First-principles data

Formula; Symmetry; Case; Method; Remark; Result; measured
In2S3; R-3m; -1.5% biaxial strain in the (0001) plane; PBE+D3(BJ); -; "a-axis lattice constant 3.752 Å; c-axis lattice parameter 26.72 Å; density 4.982 g/cm^3; average nearest-neighbor distance ⟨d_NN⟩ 2.569 Å; d_min(In–first shell) 2.509 Å; maximum distance from In to its first-shell neighbors 2.809 Å"; unstrained In2S3 (β, I41/amd): density 4.63 g/cm³ (300 K)
MnVAs2; No. 164; -; GGA-PBEsol; -; "N(E) within ~0.2 eV of E_F 0.761 states/eV per atom; Fermi velocity averaged over the Fermi surface 2.598 10⁵ m/s; spin polarisation of the electronic states near the Fermi level -16.80 %; highest spin magnetic moment among all atomic sites 2.771 μB"; -
WN; P63mc; +2% uniaxial strain along [0001], other dimensions held; GGA-PBEsol; -; "average nearest-neighbor distance ⟨d_NN⟩ 2.167 Å; d_min(W–first shell) 2.158 Å; maximum distance from W to its first-shell neighbors 2.242 Å"; -
Ni2SeS; No. 187; +5.4% shear strain between [1-100] and [0001]; rSCAN; -; calculated E_gap 0.00 eV; -
CsTiF3; No. 221; -; GGA-PBE; -; net magnetization 0.40 μ_B/atom; -
diamond-cubic germanium; -; -; LDA; without LO-TO splitting; maximum zone-center phonon frequency (no LO-TO splitting) 294 1/cm; highest zone-centre phonon 300.7 cm⁻¹ (diamond, single crystal, 298 K, Raman scattering)
In4GaAl2P7; No. 160; -; MACE-MPA-0+D3(BJ) (machine-learned potential); -; heat of formation -0.29 eV atom⁻¹; -
SnGe2Sb2Se6; No. 160; -; rev-vdW-DF2; -; N(E) within ~0.4 eV of E_F 0.209 states/eV per atom; -
Ca2Sb; No. 139; on the lattice of La2Sb; GGA-PBEsol; -; B_0 29 GPa; -
PdNi2; Immm; -0.75% uniaxial strain along [001]; MACE-MPA-0 (machine-learned potential); -; mean atomic volume 12.5 Å^3/atom; -
PtNiAgCu5; Pmm2; -0.75% uniaxial strain along [001]; GGA-PBE; -; calculated E_gap 0.00 eV; -
MgCo5O6; No. 156; at 8 GPa; MACE-MPA-0 (machine-learned potential); -; mean atomic volume 11.8 Å^3/atom; -
B3 zinc(II) oxide; -; -; SevenNet-l3i5 (machine-learned potential); -; mean atomic volume 12.4 Å^3/atom; ZnO (P63mc): volume 11.90 Å³/atom (293 K, diffraction)
B1 lead(II) telluride; -; -; RPBE; -; mean atomic volume 36.5 Å^3/atom; volume 33.36 Å³/atom (120 K, diffraction)
Bi3AlO6; No. 146; -; GGA-PBEsol; -; electron effective mass 1.41 m_0; -
Sn3PbO4; -; sheet, +1.6% uniaxial strain in its plane, at right angles to a shortest lattice vector, other dimensions held; GGA-PBEsol; -; "average nearest-neighbor distance ⟨d_NN⟩ 2.228 Å; geometric thickness (center to center of the outermost atoms) 2.418 Å; d_min(Pb–first shell) 2.334 Å; maximum distance from Pb to its first-shell neighbors 2.334 Å"; -